Ba2NbTiO6 in P4/mmm, Ta substituting for Ti, 1 in 4
functional: rSCAN
density of states within about 0.4 eV of the Fermi level: 0.225 states/eV per atom

In4As3Sb in P3m1, trigonal, (11-20) facet, 4.4 Å thick
functional: PBE+D3(BJ)
ionization potential: 5.11 eV

C, substitutional fluorine in a sheet, 1/32 substitution
functional: PBEsol
height between the outermost atoms: 2.019 Å
mean distance from the doped site to its 3 nearest neighbours: 2.018 Å
change in area per atom: -2.275 %

PbTiSe3 in R3m, rhombohedral, niobium atom occupying a titanium lattice site, 25% Nb-doped
functional: rev-vdW-DF2
lattice constant a: 3.724 Å
lattice constant c: 31.17 Å
mean distance from the doped site to its 6 nearest neighbours: 2.639 Å
change in volume per atom: 0.260 %

Co3Au in Pm-3m, cubic, (111) facet, 8.4 Å thick
functional: PBE
remark: doubtful: it includes the strain energy of another functional's geometry
surface energy: 1.44 J/m²

HfSnGe2Si2N8 in P1
functional: HSE06@PBE
calculated widest gap near the Fermi level: 2.874 eV
calculated gap between filled and empty levels: 2.874 eV

HfTaSe2Te2 in Pm, monoclinic, isolated sheet, 1 monolayer
functional: PBE+D3(BJ)
cleavage energy: 0.56 J/m²

Zr4TiN5 in R-3m, rhombohedral, sulfur atom occupying a nitrogen lattice site (site 2 of 3), 20% S-doped
functional: TPSS
density of states within about 0.4 eV of the Fermi level: 0.425 states/eV per atom

ZrCl, S substituting for Cl in a sheet, 12.5% S
functional: PBEsol
height between the outermost atoms: 5.824 Å
mean distance from the doped site to its 3 nearest neighbours: 2.517 Å
change in area per atom: 0.780 %

chalcopyrite CuAlS2 in I-42d, (110) surface, 3.7 Å film
functional: PBE
electron affinity: 3.19 eV

Mg2Cd4SSe5 in P3m1, trigonal
functional: PBE
volume: 28.2 Å³ per atom

beta-GaN, silicon atom occupying a gallium lattice site, 1/16 substitution
functional: optB88-vdW
remark: doubtful: it includes the strain energy of another functional's geometry
substitution energy: -0.01 eV

GaAl3O6 in R3, rhombohedral, tin atom occupying an aluminum lattice site (site 2 of 3), 16.7% Sn-doped
functional: HSE06
calculated widest gap near the Fermi level: 2.758 eV
calculated gap between filled and empty levels: 0.225 eV
largest spin moment on one atom: 0.393 μB
lab value: GaAl3O6 (alloy, R-3c): band gap 7.88 eV (film, XPS energy-loss onset)

Mg2ZnO3 in P-3m1, trigonal, (10-10) facet, 10.4 Å thick
functional: PBE+rVV10L
remark: doubtful: it includes the strain energy of another functional's geometry
surface energy: 2.78 J/m²

rhombohedral LiNbO3 in R3c, rhombohedral, (11-20) facet, 10.4 Å thick
functional: HSE06@PBE
calculated band gap: 5.04 eV
lab value: bulk LiNbO3 (R3c): optical gap 3.68 eV (direct, stoichiometric composition)

WSiC2 in P3m1, trigonal, neutral tungsten vacancy (site 2 of 2), 32-atom supercell
functional: PBEsol
density of states within about 0.4 eV of the Fermi level: 0.302 states/eV per atom

InAlN2 in Pna21, orthorhombic, (100) facet, 5.7 Å thick
functional: PBEsol
electron affinity: 4.17 eV

TiSnSe4 in Imma, orthorhombic, (110) facet, 5.2 Å thick
functional: PBEsol
mean distance to the nearest neighbour: 2.483 Å
distance between the film's outermost nuclei: 3.575 Å
shortest distance between two atoms: 2.388 Å

γ′-TaCo3, (111) facet, 6.3 Å thick
functional: PBE
surface energy: 2.77 J/m²

MoC in F-43m, cubic
functional: PBEsol
volume: 12.5 Å³ per atom

WRuN in P4/nmm, tetragonal, (100) facet, 5.7 Å thick
functional: PBE
remark: doubtful: the cells may differ in a second way, such as a distortion that only some of them made, so their differences needn't come from the stated change
surface energy: 2.21 J/m²

LiBO2 in I-42d, tetragonal, (110) facet, 8.9 Å thick
functional: PBEsol+D3
remark: doubtful: it includes the strain energy of another functional's geometry
surface energy: 1.36 J/m²

Sb2S3 in Pnma, orthorhombic
functional: PBE+D3(BJ)
volume: 23.4 Å³ per atom
lab value: volume 24.25 Å³/atom (diffraction)

In2Ga3Al3N8 in Pm, monoclinic
functional: PBEsol
lattice constant a: 5.598 Å
lattice constant b: 3.233 Å
lattice constant c: 10.60 Å

NaBi in P4/mmm, tetragonal
functional: r2SCAN
volume: 28.2 Å³ per atom

Cd3SSe2 in Cm, monoclinic, neutral cadmium vacancy (site 1 of 6), 36 atoms per supercell, pure elements as reference
functional: PBEsol
remark: doubtful
defect formation energy: 3.42 eV

C54 TiSi2 in Fddd
functional: PBE
density of states within about 0.4 eV of the Fermi level: 0.359 states/eV per atom

Sc2InN3 in C2/m, (100) surface, 4.7 Å film
functional: PBE
work function: 3.94 eV

Ru2O3 in C2/c
functional: r2SCAN
energy of formation: -0.95 eV per atom

alpha-SnO in P4/nmm, tetragonal, isolated sheet, 2L
functional: LDA
ionization potential: 4.80 eV
lab value: SnO (P4/nmm): ionisation energy 4.65 eV (film, p-type, measured in air, photoelectron spectroscopy in air)

WMo, (001) slab, ~9 Å thick ({110} of the parent cubic lattice), outermost Mo replaced by Ru
functional: PBE
work function: 4.73 eV

Li4Rh2HgSi in R3m, rhombohedral, gallium atom occupying a silicon lattice site, 1/4 substitution
functional: PBE
density of states within about 0.4 eV of the Fermi level: 0.364 states/eV per atom